Simulation summary

Within HSE, ZrTaV₂Ge₂ (zirconium tantalum vanadium germanide) [P4mm] (remark: without LO-TO splitting) is found to have an ω_max(Γ) of 347 cm^-1. Ba₃OSe₂ [P-3m1] was studied in MACE-MPA-0 (machine-learned potential), where its lowest ω_opt(Γ) (< 0 if imaginary) equals 22.59 cm^-1. Ba₂AuP (barium gold phosphide) [R-3m] was studied in GGA-PBEsol, where its G_Hill equals 14.88 GPa, its Young's modulus (Voigt–Reuss–Hill average) equals 38.29 GPa, its C11 equals 52.97 GPa, its C12 equals 17.57 GPa and its C13 equals 24.14 GPa. Within r2SCAN+rVV10, ordered TiS₀.₅SeTe₀.₅ [P3m1] is found to have a V/N of 22.7 Å³ per atom. Within HSE, ordered In₀.₅Ga₀.₂₅Al₀.₂₅P [R3m] (cell parameters taken from In₂GaAlAs₄) is found to have a calculated minimum vertical band gap of 1.202 eV. RbCl₂ (rubidium chloride) [I4/mmm] was studied in GGA-PBEsol, where its V/N equals 34.1 Å³ per atom. Within GGA-PBEsol, ceria (CeO₂) (-1% (001) biaxial strain) is found to have a V/N of 12.9 Å³ per atom. In experiments on unstrained CeO2 (Fm-3m), the volume is 13.18 Å³/atom (298 K, diffraction). Within rMS-RPBEl, PdNiGe [P4/nmm] (+1% uniaxial strain along [001]) is found to have a calculated energy band gap of 0.00 eV. FeGe2 [I4/mcm] (at 3 GPa) was studied in HSE, where its density of electronic states g(E) within roughly 0.2 eV on either side of the Fermi level equals 0.220 states/eV per atom, its spin polarization near the Fermi level equals 45.94 % and its largest on-site spin moment equals 2.581 μ_B. As measured, FeGe2 (I4/mcm) at ambient pressure has an ordered moment of 1 μB (for Fe, 4.2 K, approximate). Within GLLB-SC, zircon-type ScVO₄ (external pressure of 4 GPa) is found to have a calculated minimum vertical band gap of 4.705 eV. In experiments on ScVO4 (I41/amd) at ambient pressure, the optical gap is 3.49 eV (77 K, lowest band of the luminescence excitation spectrum). MgMoN2 [P63/mmc] (+2% uniaxial strain along [0001], other dimensions held) was studied in TM, where its energy difference ΔE with respect to the unstrained lattice equals 5.990 meV per atom and its applied uniaxial stress (σ > 0 for tension) equals 10.19 GPa. Within r²SCAN, Ba3In2O6 [I4/mmm] (+1% uniaxial strain along [110]) is found to have an energy difference ΔE with respect to the unstrained lattice of 0.894 meV per atom and an applied uniaxial stress (σ > 0 for tension) of 1.639 GPa. SnSTe [C2/m] (+1.6% (100) biaxial strain) was studied in r2SCAN+rVV10, where its cell parameter a equals 13.14 angstrom, its lattice parameter b equals 3.930 angstrom, its c equals 6.824 angstrom, its mass density equals 5.277 g/cm3, its ⟨d_NN⟩ equals 2.725 angstrom and its minimum first-shell distance around Sn equals 2.632 angstrom. SrAg₂S₂ (strontium silver sulfide) [P-3m1] was studied in GGA-PBEsol, where its E_f equals -0.92 eV/atom. Within GGA-PBEsol, Sn₂C (tin carbide) [Fm-3m] is found to have an E_f of 1.33 eV/atom. Si₅C₃ [R3m] (+2% uniaxial strain parallel to [0001]) was studied in Tersoff (force field), where its V/N equals 12.2 Å³ per atom. BaLaS2F [P4/nmm] was studied in revPBE0 (remark: without LO-TO splitting), where its ω_max(Γ) equals 374 cm^-1. Within GGA-PBEsol, NiAgSn₈ intermetallic [C222] is found to have a bulk modulus B of 62 GPa. Within SOGGA, CuIn3Sb2Te2 [P-4m2] is found to have an E_f of -0.09 eV/atom. Within PET-OMAD-S (machine-learned potential), BaSrBi₂S₅ (barium strontium bismuth sulfide) [Cm] is found to have a bulk modulus B of 51 GPa. Ba₂YTaO₆ (barium yttrium tantalum oxide) [C2/m] (cell parameters taken from Ba₂LaTaO₆) was studied in HSE, where its ⟨d_NN⟩ equals 2.237 angstrom and its average distance from the Y site to its 6 nearest neighbors equals 2.302 angstrom. Zr2AuAl3 [R-3m] was studied in HISS, where its V/N equals 17.6 Å³ per atom. LuCoIrGe₂ (lutetium cobalt iridium germanide) [I-4m2] was studied in HSE, where its V/N equals 16.2 Å³ per atom. Within GFN1-xTB (tight binding), RuO2 [P42/mnm] (-0.75% biaxial strain in the (001) plane) (remark: without LO-TO splitting) is found to have an ω_max(Γ) of 554 cm^-1. As measured, unstrained RuO2 (rutile, P42/mnm) has a highest zone-centre phonon of 716 cm⁻¹ (single crystal, B2g, highest of Raman-active modes only, Raman scattering).